r²SCAN run on KBiClF6 in Cm finished: ρ_calc = 3.45 g/cm^3, energy above the lowest-energy combination of other phases = 18 meV atom⁻¹, crystal binding energy relative to isolated atoms = 3.19 eV per atom
RPBE run on anticotunnite Na2S, compare: structure finished: V0 (RPBE) = 22.92 Å3/atom, energy of formation E_f at the RPBE level = -1.000 eV per atom; vs measured: Na2S (Fm-3m): volume = 23.39 Å³/atom (diffraction); Na2S (cubic, Fm-3m): formation enthalpy = -372 kJ/mol (298 K)
HSE06 run on NaYCu2O4 in Cmmm finished: theoretical Eg = 2.46 eV
PBE run on LiZnP in F-43m finished: ρ_calc = 3.61 g/cm^3, energy above the lowest-energy combination of other phases = -124 meV atom⁻¹, crystal binding energy relative to isolated atoms = 2.64 eV per atom
PBE run on rutile-type MgF2 finished: magnetic moment = 0.00 μ_B/atom
HSE06 run on CaCuN in I4/mmm finished: theoretical Eg = 0.63 eV
PBE run on CoOsO4 in I-4 finished: cell volume per atom = 19.8 Å3/atom
r²SCANh run on Sr2Lu2O5 in Cmcm finished: ΔEf = -3.44 eV per atom
r²SCAN run on In4SbAs3 in Pmm2 finished: magnetic moment = 0.00 μ_B/atom
r²SCAN run on CrNiRh in P2/m finished: cell volume per atom = 12.6 Å3/atom
r²SCAN run on ScTaFeSi2 in C2/m finished: ρ_calc = 7.57 g/cm^3, energy above the lowest-energy combination of other phases = 97 meV atom⁻¹, crystal binding energy relative to isolated atoms = 5.78 eV per atom, D(EF) = 0.28 per eV per atom
the RPA on formation and cohesion (on PBEsol's orbitals) run on ScMgPt2 in P4/mmm finished: formation energy from exact exchange plus RPA correlation (EXX+RPA) = -1.09 eV per atom